When NaLiAgBi (space group Pbam) is calculated with r2SCAN+rVV10, the cell volume per atom is 30.1 Å3/atom. We ran r²SCAN on CaRhSi2P (space group I4mm) and found that its cell volume per atom is 16.8 Å3/atom. Measurements on AgBr (Fm-3m) find a volume of 24.07 Å³/atom (diffraction). We ran r²SCAN on silver monobromide (space group Cmmm, orthorhombic) and found that its cell volume per atom is 24.1 Å3/atom. We ran r²SCAN on SrCuAs (space group P63/mmc, hexagonal) and found that its cell volume per atom is 22.3 Å3/atom. We ran LDA on LaRhGe (space group Pnma) and found that its cell volume per atom is 19.2 Å3/atom. We ran r²SCAN on Zr2CuH (space group I-4m2) and found that its cell volume per atom is 15.2 Å3/atom. As measured, Zn2In2S5 (R3m) has a volume of 22.00 Å³/atom (diffraction). We ran r2SCAN+rVV10 on Zn2In2S5 (space group R3m, rhombohedral) and found that its cell volume per atom is 21.8 Å3/atom. When ordered Sn0.5Ge0.5I2 (space group P2/m, monoclinic) is calculated with HSE06+D3, the cell volume per atom is 36.3 Å3/atom. When TaRh2Ir (space group P4/mmm, tetragonal) is calculated with r²SCAN, the cell volume per atom is 14.6 Å3/atom. As measured, NbO (Pm-3m) has a volume of 12.44 Å³/atom (diffraction). We ran r²SCAN on NbO (space group Fm-3m) and found that its cell volume per atom is 11.3 Å3/atom. We ran r2SCAN+rVV10 on K2LiVCl6 (space group Fm-3m, cubic) and found that its cell volume per atom is 23.1 Å3/atom. We ran r²SCAN on MoReBe4 (space group F-43m, cubic) and found that its cell volume per atom is 10.0 Å3/atom.